With r²SCAN+rVV10, we obtain for Ta$_2$MoCu$_6$Al$_3$ (#65) a formation enthalpy of -0.11 eV atom⁻¹.

Calculations on In2BP2Sb (P3m1) with HSE06 (remark: doubtful) yield an average DOS within approximately ±0.2 eV of the Fermi level of 0.130 states/eV per atom.

Calculations on InAl$_2$GaAsBi$_3$ (#6) with PBEsol yield a lowest zone-center optical phonon frequency (negative if imaginary) of 15.19 cm-1.

Calculations on HfZr$_2$GeO$_8$ (#10) (on the lattice of HfTi2GeO8) with HSE06 yield a mean nearest-neighbour distance of 1.940 Å and an average Zr-site bond length (6 nearest neighbors) of 2.027 Å.

With r2SCAN, we obtain for VPd$_2$Zn (#123) an average DOS within approximately ±0.2 eV of the Fermi level of 0.608 states/eV per atom, an average band velocity magnitude at E$_F$ of 4.231 10⁵ m/s, a Drude plasma energy ħω_p averaged over directions of 5.000 eV, an ω$_p$ (basal plane) of 4.872 eV, a bare c-axis plasma frequency ω$_p$,c of 5.248 eV and a directionally averaged resistivity–mean free path product of 10.19 10⁻¹⁶ Ω m².

With PBEsol, we obtain for CsLiHgTe$_2$ (#119) (remark: without LO-TO splitting) a highest phonon wavenumber at q = 0 (without LO–TO splitting) of 265 cm-1.

In experiments on unstrained Ni0.5Pt0.5 (alloy, Fm-3m), the ordered moment is 0.28 μB (for Ni, magnetic diffuse neutron scattering). With r²SCAN+rVV10, we obtain for PtNi (R-3m) (on the lattice of CuNi) an average DOS within approximately ±0.2 eV of the Fermi level of 0.677 states/eV per atom, an average band velocity magnitude at E$_F$ of 5.757 10⁵ m/s, a spin polarization around the Fermi energy of -56.32 % and a max. atomic spin moment m$_s$ of 0.783 μB.

Calculations on Ta$_5$Pb (#65) with r2SCAN yield a theoretical density of 16.38 g/cc, a mean nearest-neighbour distance of 2.850 Å, a lattice parameter along the a axis of 4.659 Å, a lattice constant b of 13.79 Å, a length of lattice vector c of 3.508 Å and an average Pb-site bond length (14 nearest neighbors) of 3.114 Å.

With LDA, we obtain for MgSnPAs (I212121) (remark: doubtful: it includes the strain energy of another functional's geometry) a formation enthalpy of -0.29 eV atom⁻¹.

With MS1, we obtain for CaLuNi$_2$As$_2$ (#164) an average DOS within approximately ±0.2 eV of the Fermi level of 0.419 states/eV per atom.

With HSE06, we obtain for SrThBr6 (R-3) a formation enthalpy of -2.12 eV atom⁻¹.

With rev-vdW-DF2, we obtain for Sc$_2$RuPd (#123) a mean atomic volume of 16.9 A^3/atom.

With r²SCAN+D4+SOC, we obtain for BaAl$_2$Se$_2$Te$_2$ (#66) (-2% uniaxial strain along [100]) an E$_{strain}$ of 2.651 meV per atom and a tension-positive uniaxial stress of -1.304 GPa.

Calculations on Ag$_2$ZnIn (#65) with HSE06 yield a calculated band gap of 0.00 eV.

Calculations on In3Al2N4As (R3m) with WC (remark: doubtful) yield an average DOS within approximately ±0.2 eV of the Fermi level of 0.052 states/eV per atom.

As measured, unstrained MgAl2O4 (Fd-3m) has an electronic permittivity of 2.96 (square of refractive index) and a refractive index of 1.72 (mean index). Calculations on magnesium aluminate spinel (+2.4% uniaxial strain along [111]) with PBEsol yield a lowest zone-center optical phonon frequency (negative if imaginary) of 245.0 cm-1, a relative permittivity ε$_r$ (electronic contribution, averaged over directions) of 3.132, a long-wavelength index of refraction (isotropic average) of 1.770 and a n$_e$ − n$_o$ of 0.015.

Calculations on LaLu$_2$F$_3$At$_6$ (#8) with r²SCAN+D3(BJ) yield a theoretical density of 8.274 g/cc, a mean nearest-neighbour distance of 2.765 Å, a lattice parameter along the a axis of 7.188 Å, a lattice constant b of 12.45 Å, a length of lattice vector c of 8.446 Å and an interaxial angle β in the conventional cell of 106.5 °.

Calculations on Al$_2$Se$_2$S (#8) with HSE06+D3(BJ) yield a mean atomic volume of 20.7 A^3/atom.

Calculations on germane (#15) (at 8 GPa) with HSE06+BSE yield an E$_B$ of the lowest-lying direct exciton of 0.445 eV and a n(589 nm) with excitonic effects of 2.207.

With r2SCAN, we obtain for CuSc$_4$C$_2$S (#187) a formation enthalpy of -0.99 eV atom⁻¹.

With r2SCAN, we obtain for NiSnSb (#216) a mean atomic volume of 20.9 A^3/atom.

With LDA, we obtain for Cd$_3$Zn$_2$SeTe$_4$ (#119) a lowest zone-center optical phonon frequency (negative if imaginary) of 18.79 cm-1.

With r2SCAN, we obtain for ordered Mg$_{0.25}$Zn$_{0.75}$O (#115) an average κ$_L$ at room temperature of 33.34 W/(m·K), a lattice thermal conductivity κ$_⊥$ (normal to c) at room temperature of 35.74 W/(m·K), a κ$_L$ along the c axis at room temperature of 28.55 W/(m·K) and a direction-averaged lattice contribution to the thermal conductivity at room temperature with every element isotopically pure of 36.07 W/(m·K).

Calculations on YRhNiB$_2$C (#119) with SevenNet-l3i5 (machine-learned potential) yield a formation enthalpy of -0.60 eV atom⁻¹.

With BLYP, we obtain for LaPtAl$_3$ (#107) a formation enthalpy of -0.96 eV atom⁻¹.

Calculations on YTaAs (#139) with PBEsol (remark: doubtful) yield an average DOS within approximately ±0.4 eV of the Fermi level of 0.605 states/eV per atom.

With r2SCAN, we obtain for PdIrGe (P4/nmm) a mean atomic volume of 15.7 A^3/atom.

With PET-OMat-S (machine-learned potential), we obtain for MgZr2N (R3m) a modulus of rigidity (Hill average) of 45.18 GPa, a polycrystalline Young's modulus (Hill) of 114.6 GPa, an elastic stiffness coefficient c$_{11}$ of 167.2 GPa, an elastic stiffness coefficient c$_{12}$ of 46.43 GPa, an elastic stiffness coefficient c$_{13}$ of 43.25 GPa and an elastic stiffness coefficient c$_{33}$ of 143.0 GPa.

With EAM (force field), we obtain for CoAuCu (#156) (+3% biaxial strain in the (11-20) plane) (remark: without LO-TO splitting) a highest phonon wavenumber at q = 0 (without LO–TO splitting) of 212 cm-1.

Calculations on Li$_3$PTeSe$_3$ (#8) with r2SCAN (remark: without LO-TO splitting) yield a highest phonon wavenumber at q = 0 (without LO–TO splitting) of 425 cm-1.

Calculations on Sc$_6$NiRu$_2$Ir$_3$ (#12) (+3% uniaxial strain along [010], other dimensions held) with r2SCAN yield a lowest zone-center optical phonon frequency (negative if imaginary) of 101.6 cm-1.

Calculations on NbVW$_2$ (#225) with HSE06 yield an average DOS within approximately ±0.2 eV of the Fermi level of 0.630 states/eV per atom and an average band velocity magnitude at E$_F$ of 7.164 10⁵ m/s.